{"compound": "rhombohedral SnCdSc2O6", "space_group": "R3", "system": "Zr_Sc (site 2 of 2), site fraction 1/8", "method": "r2SCAN meta-GGA", "lattice constant a [Å]": 5.449, "lattice constant c [Å]": 14.55, "average bond length at the dopant site (6 nearest neighbors) [Å]": 2.123, "ΔV_atom/V_atom [%]": 1.388}
{"compound": "CoRh2", "system": "(0001) thin film, ~13 Å thick ({111} of the parent cubic lattice)", "method": "DFT (PBEsol)", "lattice constant a [Å]": 2.633, "average nearest-neighbor distance ⟨dNN⟩ [Å]": 2.541, "distance between the outermost atomic planes [Å]": 10.37}
{"compound": "AgAlTe2", "space_group": "I-42d", "system": "S substituting for Te, 1 in 16", "method": "r2SCAN meta-GGA", "lattice constant a [Å]": 6.343, "lattice constant c [Å]": 11.95, "average bond length at the dopant site (4 nearest neighbors) [Å]": 2.464, "ΔV_atom/V_atom [%]": -2.217}
{"compound": "orthorhombic AlIn2Sc3N6", "space_group": "Pmm2", "method": "r2SCAN meta-GGA", "lattice constant a [Å]": 3.164, "unit cell dimension b [Å]": 4.521, "lattice constant c [Å]": 9.505}
{"compound": "monoclinic AgMoZr6", "space_group": "C2/m", "system": "Re_Mo, site fraction 1/4", "method": "r2SCAN meta-GGA", "lattice constant a [Å]": 6.661, "unit cell dimension b [Å]": 6.663, "lattice constant c [Å]": 8.309, "average bond length at the dopant site (8 nearest neighbors) [Å]": 2.886, "ΔV_atom/V_atom [%]": -0.235}
{"compound": "orthorhombic MoTiHf2N2", "space_group": "Amm2", "system": "B_N (next to 4 Hf, 1 Mo and 1 Ti), site fraction 1/8", "method": "r2SCAN meta-GGA", "lattice constant a [Å]": 3.188, "unit cell dimension b [Å]": 7.526, "lattice constant c [Å]": 6.971, "average bond length at the dopant site (6 nearest neighbors) [Å]": 2.238, "ΔV_atom/V_atom [%]": 1.617}
{"compound": "NpO2", "space_group": "Fm-3m", "system": "Y substituting for Np, 1 in 8", "method": "DFT (PBEsol)", "lattice constant a [Å]": 5.316, "average bond length at the dopant site (8 nearest neighbors) [Å]": 2.347, "ΔV_atom/V_atom [%]": -0.619}
{"compound": "tetragonal AlMn2", "space_group": "I4/mmm", "system": "Mg_Mn, site fraction 1/18", "method": "r2SCAN meta-GGA", "lattice constant a [Å]": 2.820, "lattice constant c [Å]": 8.743, "average bond length at the dopant site (8 nearest neighbors) [Å]": 2.508, "ΔV_atom/V_atom [%]": 2.604}
{"compound": "tetragonal TaY4N5", "space_group": "I4", "system": "O_N (6-fold site), site fraction 1/20", "method": "r2SCAN meta-GGA", "lattice constant a [Å]": 7.510, "lattice constant c [Å]": 4.827, "average bond length at the dopant site (6 nearest neighbors) [Å]": 2.436, "ΔV_atom/V_atom [%]": -0.551}
{"compound": "SrTa4O11", "space_group": "P6322", "method": "r2SCAN meta-GGA", "lattice constant a [Å]": 6.263, "lattice constant c [Å]": 12.36, "measured": "a = 6.254, c = 12.332 Å (295 K, diffraction)"}
{"compound": "orthorhombic Ni2UAs2", "space_group": "Cmme", "system": "Zn_Ni (5-fold site), site fraction 1/12", "method": "DFT (PBEsol)", "lattice constant a [Å]": 5.883, "unit cell dimension b [Å]": 5.870, "lattice constant c [Å]": 9.059, "average bond length at the dopant site (5 nearest neighbors) [Å]": 2.455, "ΔV_atom/V_atom [%]": 1.419}
{"compound": "monoclinic AlIn5P5As", "space_group": "Pm", "system": "Zn_In (site 1 of 5), site fraction 1/20", "method": "r2SCAN meta-GGA", "lattice constant a [Å]": 7.156, "unit cell dimension b [Å]": 4.124, "lattice constant c [Å]": 10.14, "average bond length at the dopant site (4 nearest neighbors) [Å]": 2.439, "ΔV_atom/V_atom [%]": -1.060}
{"compound": "monoclinic W3NbTa2", "space_group": "C2/m", "system": "Mo_Ta (site 2 of 3), site fraction 1/12", "method": "r2SCAN meta-GGA", "lattice constant a [Å]": 4.551, "unit cell dimension b [Å]": 13.68, "lattice constant c [Å]": 6.447, "average bond length at the dopant site (8 nearest neighbors) [Å]": 2.763, "ΔV_atom/V_atom [%]": -0.386}
{"compound": "monoclinic Ga6InP2As5", "space_group": "Cm", "method": "r2SCAN meta-GGA", "lattice constant a [Å]": 17.48, "unit cell dimension b [Å]": 4.007, "lattice constant c [Å]": 9.819}
{"compound": "trigonal Nb3Ta4ZrN8", "space_group": "P3m1", "system": "S_N (site 6 of 8), doped with 12.5% sulfur", "method": "r2SCAN meta-GGA", "lattice constant a [Å]": 3.007, "lattice constant c [Å]": 23.25, "average bond length at the dopant site (6 nearest neighbors) [Å]": 2.568, "ΔV_atom/V_atom [%]": 5.657}
{"compound": "thortveitite-type Ca2As2O7", "space_group": "C2/m", "system": "S substituting for O (site 1 of 3), 1 in 21", "method": "HSE06 hybrid DFT", "lattice constant a [Å]": 7.288, "unit cell dimension b [Å]": 9.247, "lattice constant c [Å]": 4.961, "ΔV_atom/V_atom [%]": 2.308}
{"compound": "hexagonal Ca3Ba3As2P4", "space_group": "P-62m", "system": "Lu_Ba, doped with 16.7% lutetium", "method": "r2SCAN meta-GGA", "lattice constant a [Å]": 7.975, "lattice constant c [Å]": 6.163, "average bond length at the dopant site (6 nearest neighbors) [Å]": 2.985, "ΔV_atom/V_atom [%]": -4.299}
{"compound": "rhombohedral Ga4BAs5", "space_group": "R3m", "system": "Si_B, site fraction 1/4", "method": "r2SCAN meta-GGA", "lattice constant a [Å]": 3.934, "lattice constant c [Å]": 47.82, "average bond length at the dopant site (4 nearest neighbors) [Å]": 2.505, "ΔV_atom/V_atom [%]": 1.943}
{"compound": "rhombohedral FeCr3Mn2O8", "space_group": "R-3m", "method": "r2SCAN meta-GGA", "lattice constant a [Å]": 5.967, "lattice constant c [Å]": 14.56}
{"compound": "RbLiZnO2", "space_group": "I-4m2", "method": "r2SCAN meta-GGA", "lattice constant a [Å]": 3.488, "lattice constant c [Å]": 11.50}
{"compound": "trigonal ZnHgCd4Se6", "space_group": "P3m1", "system": "In_Cd (site 3 of 4), site fraction 1/16", "method": "r2SCAN meta-GGA", "lattice constant a [Å]": 4.284, "lattice constant c [Å]": 21.24, "average bond length at the dopant site (4 nearest neighbors) [Å]": 2.645, "ΔV_atom/V_atom [%]": 0.679}
{"compound": "tetragonal AlGa4Rh", "space_group": "I4/mcm", "system": "Sn_Al, site fraction 1/4", "method": "r2SCAN meta-GGA", "remark": "doubtful: the k-mesh, or the interpolation on it, may be too coarse", "lattice constant a [Å]": 6.390, "lattice constant c [Å]": 9.925, "average bond length at the dopant site (2 nearest neighbors) [Å]": 2.572}
{"compound": "HfNi2Si2", "space_group": "I4/mmm", "system": "Bi substituting for Ni, 5.56% Bi", "method": "r2SCAN meta-GGA", "lattice constant a [Å]": 3.754, "lattice constant c [Å]": 9.761, "average bond length at the dopant site (4 nearest neighbors) [Å]": 2.578, "ΔV_atom/V_atom [%]": 3.088}
{"compound": "rhombohedral CrMn4Se8", "space_group": "R-3m", "method": "r2SCAN meta-GGA", "lattice constant a [Å]": 7.298, "lattice constant c [Å]": 18.15}
{"compound": "Sn4S5SeTe2", "space_group": "Pm", "system": "Sb substituting for S (site 3 of 5), 1 in 10", "method": "r2SCAN+D3(BJ)", "lattice constant a [Å]": 6.565, "unit cell dimension b [Å]": 3.794, "lattice constant c [Å]": 12.65, "average bond length at the dopant site (3 nearest neighbors) [Å]": 2.841, "ΔV_atom/V_atom [%]": 2.352}
{"compound": "tetragonal Zn4AgPt5", "space_group": "P4/mmm", "method": "r2SCAN meta-GGA", "lattice constant a [Å]": 2.859, "lattice constant c [Å]": 17.80}
{"compound": "trigonal Zn3Hg2CdS6", "space_group": "P3m1", "method": "r2SCAN meta-GGA", "lattice constant a [Å]": 3.970, "lattice constant c [Å]": 19.82}
{"compound": "Ba2Pd4As3Bi", "space_group": "C222", "method": "r2SCAN meta-GGA", "lattice constant a [Å]": 6.497, "unit cell dimension b [Å]": 6.503, "lattice constant c [Å]": 10.59}
{"compound": "rhombohedral Ni3Pt", "space_group": "R-3m", "method": "r2SCAN meta-GGA", "lattice constant a [Å]": 5.122, "lattice constant c [Å]": 6.283, "mass density [g/cc]": 12.95, "average nearest-neighbor distance ⟨dNN⟩ [Å]": 2.561, "average distance from Pt to its 12 nearest neighbors [Å]": 2.562}
{"compound": "pyrochlore-type indium disilicate", "system": "Hg_In, site fraction 1/8", "method": "r2SCAN meta-GGA", "lattice constant a [Å]": 9.474, "average bond length at the dopant site (2 nearest neighbors) [Å]": 2.151, "ΔV_atom/V_atom [%]": 1.032}
{"compound": "orthorhombic CaNaClBr2", "space_group": "Cmcm", "method": "r2SCAN meta-GGA", "lattice constant a [Å]": 4.140, "unit cell dimension b [Å]": 13.42, "lattice constant c [Å]": 10.02}
{"compound": "orthorhombic SnSi7Ge8", "space_group": "Pmm2", "system": "Pb_Si (site 4 of 5), site fraction 1/14", "method": "r2SCAN meta-GGA", "lattice constant a [Å]": 4.000, "unit cell dimension b [Å]": 7.998, "lattice constant c [Å]": 11.32, "average bond length at the dopant site (4 nearest neighbors) [Å]": 2.640, "ΔV_atom/V_atom [%]": 2.358}